Calculated properties

formula; space group; functional; result; observed
Ag2Zr3; No. 139; r2SCAN; "reflection dip wavelength λ_dip 440 nm; dip reflectance 51 %"; -
SnAu2Ba2P; No. 187; r2SCAN; "principal EFG component V_zz at the Ba site -3.82 ×10²¹ V/m²; η_Q(Ba) 0.00; absolute value of the nuclear quadrupole coupling constant of barium 21.8 MHz; highest ν_NQR(Ba) 10.9 MHz; principal EFG component V_zz at the Sn site -10.2 ×10²¹ V/m²; η_Q(Sn) 0.00"; -
PdMgSr4; No. 15; r2SCAN; "Bader volume averaged over Sr sites 30.0 Å3; Bader volume averaged over Mg sites 74.0 Å3; Bader volume averaged over Pd sites 43.5 Å3"; -
Tl3SO4F; No. 215; r2SCAN; "m_e* (DOS) 0.33 m_0; 300 K effective density of conduction-band states N_C 4.7e+18 per cm³; energy of the next conduction band above the lowest one 1.24 eV; valence-band hole effective mass 1.1 m_0; effective hole mass for density of states calculations 2.3 m_0; hole effective density of states (Nv) at 300 K 8.6e+19 per cm³"; -
HfScLiS4; No. 74; r2SCAN; "m_e* (DOS) 0.53 m_0; 300 K effective density of conduction-band states N_C 9.7e+18 per cm³; energy of the next conduction band above the lowest one 0.05 eV; valence-band hole effective mass 0.97 m_0; effective hole mass for density of states calculations 1.4 m_0; hole effective density of states (Nv) at 300 K 4.3e+19 per cm³"; -
GaPtIrMg; No. 216; r2SCAN; "ε″ (interband, 0.5 eV) 49; ε″ (interband, 0.75 eV) 33; ε″ (interband, 1 eV) 27; ε″ (interband, 1.25 eV) 25; ε″ (interband, 1.5 eV) 21; ε″ (interband, 2 eV) 16"; -
CsHgInI4; P21/m; r2SCAN+rVV10; "d_NN(In–I) 2.72 angstrom; d_NN(Hg–I) 3.69 angstrom; d_NN(Cs–I) 3.84 angstrom"; -
3R-MoSe2; No. 160; HSE06; calculated energy band gap 1.41 eV; MoSe2 (R3m): optical gap = 1.54 eV (nanostructure, 1 layer, photoluminescence)